DFT results

Q: What does r2SCAN and HSE06 give for BaFeN2 (space group Cmce)?
A: The electronic permittivity is 9.32, the ionic permittivity is 11.6, the refractive index is 3.05, the birefringence is 0.956, the reflectance below the gap is 0.257 and the electronic polarisability is 11.1 Å³ per formula unit.

Task: estimate the r²SCAN result for Sr3LaTa3O12 (space group R3m) (remark: has imaginary modes).
Answer: electronic permittivity 4.55, refractive index 2.13, birefringence 0.060, reflectance below the gap 0.131, electronic polarisability 32.3 Å³ per formula unit and highest polar longitudinal frequency 895 cm-1

Q: What does r²SCAN give for CsTa3O6(SeO3)2 (space group P-3m1) (remark: has imaginary modes)?
A: The electronic permittivity is 3.83, the ionic permittivity is 39.7, the refractive index is 1.96, the birefringence is 0.340, the reflectance below the gap is 0.105 and the electronic polarisability is 33.0 Å³ per formula unit.

Task: estimate the HSE06 result for PbGe4O9 (space group C2).
Answer: electronic permittivity 3.53, refractive index 1.88, birefringence 0.070, reflectance below the gap 0.093 and electronic polarisability 19.5 Å³ per formula unit
As measured, PbGe4O9 (otjisumeite) has a refractive index of 1.943 (single crystal, at 589 nm, greatest principal value).

Task: estimate the r²SCAN result for KCaP3O9 (space group P-6c2).
Answer: electronic permittivity 2.30, ionic permittivity 2.75, refractive index 1.52, birefringence 0.000, reflectance below the gap 0.042 and electronic polarisability 15.1 Å³ per formula unit

Q: What does r2SCAN and r2SCAN+rVV10 give for TlSe-type TlInSe2?
A: The electronic permittivity is 8.43, the ionic permittivity is 20.6, the refractive index is 2.90, the birefringence is 0.151, the reflectance below the gap is 0.238 and the electronic polarisability is 18.9 Å³ per formula unit.
Experiment gives TlInSe2 (I4/mcm) a refractive index of 2.99 (at 1150 nm, in the basal plane, Sellmeier fit to earlier ellipsometry data).

Q: What does HSE06 give for Li2ZnCl4 (space group Fd-3m)?
A: The electronic permittivity is 2.93, the refractive index is 1.71, the birefringence is 0.000, the reflectance below the gap is 0.069 and the electronic polarisability is 12.8 Å³ per formula unit.

Q: What does r²SCAN give for MgScO(BO3) (space group Pnma)?
A: The electronic permittivity is 3.28, the ionic permittivity is 7.85, the refractive index is 1.81, the birefringence is 0.033, the reflectance below the gap is 0.083 and the electronic polarisability is 7.37 Å³ per formula unit.

Q: What does HSE06 give for TaMoO4 (space group I41md)?
A: The electronic permittivity is 8.24, the refractive index is 2.87, the birefringence is 0.402, the reflectance below the gap is 0.234 and the electronic polarisability is 11.8 Å³ per formula unit.

Task: estimate the HSE06 result for CaGeN2 (space group I-42d).
Answer: electronic permittivity 4.93, refractive index 2.22, birefringence 0.062, reflectance below the gap 0.144 and electronic polarisability 7.11 Å³ per formula unit

Q: What does HSE06 give for YCuSc4S8 (space group R3m)?
A: The electronic permittivity is 6.12, the refractive index is 2.47, the birefringence is 0.019, the reflectance below the gap is 0.180 and the electronic polarisability is 46.0 Å³ per formula unit.

Q: What does HSE06 give for Sn2O3 (space group C2/m)?
A: The electronic permittivity is 5.03, the refractive index is 2.24, the birefringence is 0.568, the reflectance below the gap is 0.147 and the electronic polarisability is 10.7 Å³ per formula unit.